Calculated properties

When tetragonal RbLi2H3 in I4/mmm is calculated with r2SCAN+D3(BJ), the static dielectric constant is 8.7. When trigonal RaP2O6 in P-31m is calculated with r²SCAN (remark: doubtful), the hole mass (harmonic mean over directions) is 2.905 m_e. Experiment gives unstrained ZnO (P63mc) a volume of 11.90 Å³/atom (298 K, diffraction). We ran PET-MAD-S 1.6 (machine-learned potential) on rock salt zinc(II) oxide in Fm-3m (+0.75% uniaxial strain along [001]) and found that its volume is 9.7 Å³ per atom. As measured, BN (F-43m) has a volume of 5.91 Å³/atom (diffraction). We ran rev-vdW-DF2 on r-boron nitride in R3m and found that its volume is 8.9 Å³ per atom. Experimentally, unstrained Ga2Se3 (Cc) has a volume of 24.56 Å³/atom (diffraction). We ran r2SCAN+rVV10 on beta-digallium triselenide (-0.8% biaxial strain in the (001) plane) and found that its volume is 24.2 Å³ per atom. When tetragonal InGa2AsBi2 in I-4m2 is calculated with PBEsol, the volume is 30.4 Å³ per atom. We ran HSE06+D3(BJ) on W3MoS3Se5 in P3m1 and found that its calculated band gap is 0.88 eV. We ran r2SCAN+rVV10 on tetragonal Ti2ZnGe in P4/mmm and found that its formation energy is -0.46 eV per atom.